Calculated properties

r2SCAN predicts that ZnCd4SSe4 [No. 44] has a calculated Eg^dir of 1.160 eV.
HISS predicts that LaIrH6 [No. 166] has a calculated Eg^dir of 4.640 eV.
evGW0@r²SCAN predicts that GaBNP [Pmc21] (-3.6% uniaxial strain along [100], other dimensions held) has a calculated Eg^dir of 1.668 eV.
vdW-DF3-opt2 predicts that HfSiGe2O8 [Cmmm] has a calculated Eg^dir of 2.310 eV.
r2SCAN predicts that SrCa2Se3 [No. 164] has a calculated Eg^dir of 3.354 eV.
Experiment gives InSe (rhombohedral, R3m) at ambient pressure a smallest direct gap of 1.35 eV. HSE06+D3(BJ) gives 3R-InSe (at 4 GPa) a calculated Eg^dir of 1.299 eV.
r²SCANh predicts that K2MgCdSb2 [No. 115] has a calculated Eg^dir of 1.268 eV.
HSE06 gives AuScS2 [No. 166] a calculated Eg^dir of 3.104 eV.
When unstrained ZnO (wurtzite, P63mc) is measured, the band gap is 3.2 eV. GW (G0W0 from PBEsol) gives body-centered tetragonal ZnO (ε_[001] = +1.6%, uniaxial) a calculated Eg^dir of 2.226 eV.
Experiment gives unstrained MgSiP2 (chalcopyrite, I-42d) a band gap of 2.34 eV (UV-vis-NIR transmittance). HSE06 gives chalcopyrite MgSiP2 [No. 122] (strained +0.75% in shear between [100] and [001]) a calculated Eg^dir of 1.994 eV.
HSE12 gives Cu2ZnZrSe4 [No. 121] (strained +1.5% in shear between [001] and [100]) a calculated Eg^dir of 2.157 eV.
PBEsol predicts that Hf3TiO8 [No. 71] (in the Hf3SiO8 lattice) has a calculated Eg^dir of 2.864 eV.
GW (G0W0 from HSE06) gives Ca2HgZnSe4 [No. 160] (in the Ca2HgZnS4 lattice) a calculated Eg^dir of 2.106 eV.
MS1 predicts that HfSi2C3 [No. 156] has a calculated Eg^dir of 1.339 eV.
HSE06 gives LuInSe2 [No. 160] (under biaxial strain of +1% in the (0001) plane, other dimensions fixed) a calculated Eg^dir of 2.107 eV, an E_strain of 1.583 meV atom⁻¹ and a mean in-plane normal stress in the tension-positive convention of 0.895 GPa.
B3LYP predicts that Al3PAs2 [Cmc21] has a calculated Eg^dir of 3.292 eV.
Measurements on ZrO2 (tetragonal, P42/nmc) find a smallest direct gap of 5.87 eV (film, nanostructure, 5 nm layers in Al2O3 nanolaminate, Al2O3 absorption subtracted, optical transmission and reflection). DD-r²SCANH predicts that ZrO2 [P42/nmc] has a calculated Eg^dir of 6.306 eV.
Experiment gives Sn3SSe5 (alloy, P-3m1) an optical gap of 1.41 eV (300 K, piezoreflectance). DSH gives Sn3SSe5 [No. 156] a calculated Eg^dir of 1.878 eV.
r2SCAN predicts that FeSbAs [No. 31] has a calculated Eg^dir of 0.531 eV.
As measured, BaSi2 (Pnma) has a smallest direct gap of 1.39 eV (film, 500 nm, 295 K, direct absorption edge from photocurrent spectrum). DD-r²SCANH gives orthorhombic BaSi2 (ε_[001] = +1%, uniaxial) a calculated Eg^dir of 1.573 eV.
GLLB-SC gives Ge3Si [No. 115] a calculated Eg^dir of 0.874 eV.
HSE06 predicts that YGaF6 [No. 225] has a calculated Eg^dir of 9.021 eV.
SCAN+rVV10 predicts that InAlAsSb [Pmm2] has a calculated Eg^dir of 0.401 eV.
PBE0 gives In4Al2PSb5 [P3m1] (remark: doubtful: the run may have ended in a false, metastable or unconverged electronic or spin state) a calculated Eg^dir of 0.318 eV.
evGW0@r²SCAN predicts that Na2MgHgF6 [No. 146] (ε_[1-100] = -1%, uniaxial) has a calculated Eg^dir of 7.161 eV.
In experiments on SiP (Cmc21), the band gap is 1.71 eV. BEEF-vdW gives SiP [No. 166] a calculated Eg^dir of 2.286 eV.
WC gives Mg3S2Se [No. 71] a calculated Eg^dir of 2.283 eV.
HSE06 predicts that Mg2SiGeO6 [No. 12] has a calculated Eg^dir of 5.651 eV.
GW (G0W0 from r²SCAN) gives ScGa2AlN4 [Amm2] (+0.75% uniaxial strain along [100]) a calculated Eg^dir of 4.074 eV.
DD-r²SCANH gives CsNaPH [P3m1] (at 2 GPa) a calculated Eg^dir of 3.149 eV.
HISS+SOC predicts that Cd4BeTe5 [No. 160] (ε_[0001] = +1%, uniaxial) has a calculated Eg^dir of 1.685 eV.
LDA gives PdTl2Cl6 [Fm-3m] a calculated Eg^dir of 1.007 eV.